Calculated properties

mTASK run on Li2WO3(TeO3) (space group P2_1/c), r2SCAN-optimized structure finished: computed least direct gap = 4.73 eV
B3LYP run on O'3-NaNiO2 (space group C2/m) finished: computed least direct gap = 2.76 eV
an optimally tuned hybrid with spin-orbit coupling run on InF3 (space group R-3c), on the r2SCAN structure finished: computed least direct gap = 9.30 eV [lab value: band gap = 8.2 eV]
HSE06 run on α-Sb5O7I, geometry: r2SCAN-rVV10 finished: computed least direct gap = 3.56 eV [lab value: optical gap = 3.3 eV (2MC, single crystal, 298 K, optical absorption edge)]
B3LYP run on chalcopyrite-type ZnSiP2 finished: computed least direct gap = 2.68 eV [lab value: smallest direct gap = 3.03 eV (80 K, thermoreflection)]
PBE0 run on α-SnSe (space group Pnma), on the r2SCAN+rVV10 structure finished: computed least direct gap = 1.86 eV [lab value: smallest direct gap = 1.07 eV (orthorhombic (GeS-type, Pnma), single crystal, 20 K, photoreflectance)]
DD-RSH-CAM with spin-orbit coupling run on HgIn2S4 (space group Fd-3m), r2SCAN-optimized structure finished: computed least direct gap = 1.90 eV [lab value: smallest direct gap = 1.75 eV (optical reflection)]
GLLB-SC run on MnPSe3 (space group R-3), geometry: r2SCAN-rVV10 finished: computed least direct gap = 3.05 eV [lab value: optical gap = 2.5 eV]
LDA run on NH6AsO4 (space group I-42d) finished: computed least direct gap = 4.57 eV
HSEsol run on CrF2 (space group P2_1/c) finished: computed least direct gap = 3.86 eV
HSEsol run on SmBiW2O9 (space group Pnma) (remark: 4f levels left out) finished: computed least direct gap = 4.44 eV
rev-vdW-DF2 run on cubic double perovskite Ba2ZnWO6 finished: computed least direct gap = 3.12 eV
QSGW run on chalcopyrite CdGeAs2 (space group I-42d), geometry: r2SCAN-rVV10 finished: computed least direct gap = 0.66 eV [lab value: band gap = 0.53 eV (chalcopyrite, 298 K)]
HSE06 run on Ba3Ta2Se9 (space group P21/c) finished: computed least direct gap = 1.91 eV [lab value: band gap = 1.6 eV (monoclinic Ba3TM2Se9 type, powder, 298 K, UV-vis diffuse reflectance)]
B3LYP run on rock salt GdN finished: computed least direct gap = 1.08 eV [lab value: GdN (rocksalt, Fm-3m): smallest direct gap = 1.3 eV (film, 300 K, optical measurement)]
MS2 run on Lu2O3 (space group Ia-3) finished: computed least direct gap = 3.67 eV [lab value: band gap = 5.5 eV]
r2SCAN0 run on cubic CsSnCl3 (space group Pm-3m), on the r2SCAN+rVV10 structure finished: computed least direct gap = 1.75 eV [lab value: band gap = 2.83 eV (cubic perovskite, powder, 300 K, UV-visible diffuse reflectance)]
PBE0 run on rhombohedral B4C finished: computed least direct gap = 3.27 eV [lab value: band gap = 2.1 eV (rhombohedral, 298 K, listed as direct)]
HSE06 run on Hg3AsS4Br (space group P6_3mc), r2SCAN-optimized structure finished: computed least direct gap = 2.60 eV
LC-ωPBE run on CsLaP4O12 (space group P21), on the r2SCAN structure finished: computed least direct gap = 12.78 eV
evGW0 run on Ba5Nb4O15 (space group P-3m1), r2SCAN-optimized structure finished: computed least direct gap = 4.75 eV [lab value: smallest direct gap = 3.9 eV (powder, diffuse reflectance)]
r2SCAN0 run on portlandite (Ca(OH)2) finished: computed least direct gap = 7.16 eV
r2SCANh run on orthorhombic PdS2, r2SCAN-optimized structure finished: computed least direct gap = 1.82 eV
r2SCANh run on AsSeI (space group P2_1/c), geometry: r2SCAN-rVV10 finished: computed least direct gap = 2.16 eV
HSE06 run on CsBi3Se5 (space group Pnma) finished: computed least direct gap = 1.65 eV
HSE06+D3 run on Na2Ti2As2O (space group I4/mmm) finished: computed least direct gap = 0.59 eV
HSE06 with spin-orbit coupling run on c-Zr3N4 (space group I-43d), on the r2SCAN structure finished: computed least direct gap = 1.53 eV [lab value: band gap = 1.6 eV (cubic (c-Zr3N4))]
r2SCAN0 run on PrLuSe3 (space group Cmcm) (remark: 4f levels left out) finished: computed least direct gap = 2.51 eV
vdW-DF-cx run on zinc blende CdSe (space group F-43m) finished: computed least direct gap = 0.47 eV [lab value: band gap = 1.7 eV (zincblende, 300 K)]
optB88-vdW run on BiTeCl (space group P63mc) finished: computed least direct gap = 1.18 eV [lab value: band gap = 0.77 eV (an absorption edge that doping may raise slightly, at 5 K, by infrared transmission, on thin flakes)]
revTPSS run on argyrodite (Ag8GeS6) (remark: it relaxed far from the starting structure) finished: computed least direct gap = 0.63 eV [lab value: band gap = 1.39 eV (single crystal, photocurrent quantum yield spectra)]
HSE06 run on CeWO4Cl (space group Pc), structure optimized with r2SCAN+U finished: computed least direct gap = 2.89 eV